{"formula": "CdZn4S3Te2", "sg": "R3m", "case": "at 2 GPa", "xc": "HSE12s", "V/N [Å3/atom]": 23.8}
{"formula": "MgVI4", "sg": "R-3m", "case": "+3.6% [11-20] uniaxial strain", "xc": "PBE0", "net magnetization [μ_B/atom]": 0.50}
{"formula": "OsAgO4", "sg": "I-4", "xc": "DFT-PBEsol", "DOS within ~0.2 eV of EF [states/eV per atom]": 0.787, "spin polarisation near the Fermi level [%]": 41.09, "elastic constant C11 [GPa]": 23.91, "elastic constant C12 [GPa]": -3.68, "elastic constant C13 [GPa]": 2.21, "elastic constant C33 [GPa]": 1.03}
{"formula": "Fe7Ga", "sg": "I4/mmm", "xc": "r2SCAN+rVV10", "enthalpy of formation [eV atom⁻¹]": -0.07}
{"formula": "VNO2F6", "sg": "Cmmm", "case": "pressurized to 2 GPa", "xc": "DSH", "computed direct band gap [eV]": 7.992}
{"formula": "KSnBr3", "sg": "R3c", "xc": "DFT (r2SCAN)", "Debye temperature from elastic constants [K]": 85.07}
{"formula": "CaPd2PSi", "sg": "I4mm", "xc": "DFT-PBEsol", "electrical resistivity at 300 K [μΩ cm]": 24.7}
{"formula": "diamond cubic Sn", "case": "+1% biaxial (110) strain at constant perpendicular cell length", "xc": "LAK", "DOS within ~0.2 eV of EF [states/eV per atom]": 0.045, "energy relative to the unstrained structure [meV per atom]": 2.041, "direction-averaged in-plane stress σip (positive for tension) [GPa]": 0.824}
{"formula": "ordered Mg0.5Cd0.25Zn0.25O", "sg": "P-4m2", "case": "-1% [001] uniaxial strain", "xc": "DFT (r2SCAN)", "mean lateral strain ε_lat [%]": 0.438}
{"formula": "Ti2Cd", "sg": "I4/mmm", "xc": "SCAN", "V/N [Å3/atom]": 17.9, "experiment": "volume 18.36 Å³/atom (diffraction)"}
{"formula": "Hf3TaC2N2", "sg": "P4/mmm", "xc": "PET-OMat-S (machine-learned potential)", "Voigt–Reuss–Hill shear modulus [GPa]": 164.2, "Hill-averaged Young's modulus [GPa]": 407.9, "elastic constant C11 [GPa]": 486.8, "elastic constant C12 [GPa]": 205.9, "elastic constant C13 [GPa]": 112.4, "elastic constant C33 [GPa]": 537.9}
{"formula": "Zr2Ta2CoIrSi4", "sg": "C222", "xc": "hybrid DFT (HSE06)", "DOS within ~0.2 eV of EF [states/eV per atom]": 0.464, "spin polarisation near the Fermi level [%]": 16.90, "maximum local spin moment [Bohr magnetons]": 1.838}
{"formula": "Sc6InGaN8", "sg": "R3m", "xc": "DFT-PBEsol", "lowest zone-centre optic mode frequency (negative when imaginary) [1/cm]": 67.37}
{"formula": "BaY3", "sg": "P4/mmm", "xc": "DFT-PBEsol", "V/N [Å3/atom]": 35.2}
{"formula": "Nb2Pd", "sg": "P4/nmm", "xc": "PET-OMAD-S (machine-learned potential)", "lowest zone-centre optic mode frequency (negative when imaginary) [1/cm]": 82.96}
{"formula": "WPtRu", "sg": "P4/nmm", "case": "constrained to the WPtCu lattice", "xc": "SCAN+rVV10", "DOS within ~0.2 eV of EF [states/eV per atom]": 0.720}
{"formula": "La3N2", "sg": "R-3m", "xc": "r2SCAN+D3(BJ)", "V/N [Å3/atom]": 22.7}
{"formula": "ordered AgAlSeTe0.5S0.5", "sg": "P1", "case": "pressurized to 2 GPa", "xc": "CAM-B3LYP", "computed direct band gap [eV]": 5.090}
{"formula": "Cu2NiSiO4", "sg": "P2/m", "case": "-0.8% [001] uniaxial strain", "xc": "DFT-PBEsol", "remark": "without LO-TO splitting", "highest phonon wavenumber at q = 0 (without LO–TO splitting) [1/cm]": 779}
{"formula": "KBrF6", "sg": "R-3m", "xc": "hybrid DFT (HSE06)", "V/N [Å3/atom]": 16.0}
{"formula": "TaAsSe", "sg": "Pbcm", "xc": "SevenNet-0 (machine-learned potential)", "Voigt–Reuss–Hill shear modulus [GPa]": 23.60, "Hill-averaged Young's modulus [GPa]": 65.88, "Voigt-Reuss-Hill Poisson ratio ν_VRH": 0.396, "polycrystalline longitudinal sound velocity [km s⁻¹]": 3.760, "transverse elastic wave velocity in the polycrystal [km s⁻¹]": 1.560, "Debye temperature from elastic constants [K]": 196.6}
{"formula": "Mo4RhPt3", "sg": "Amm2", "xc": "DFT-PBEsol", "bulk modulus K [GPa]": 305}
{"formula": "CuPb2P3", "sg": "Imm2", "xc": "DFT (LDA)", "DOS within ~0.2 eV of EF [states/eV per atom]": 0.186}
{"formula": "LiCa2PSe", "sg": "P4/mmm", "case": "-1.5% biaxial strain parallel to (001)", "xc": "DFT-PBEsol", "remark": "without LO-TO splitting", "highest phonon wavenumber at q = 0 (without LO–TO splitting) [1/cm]": 714}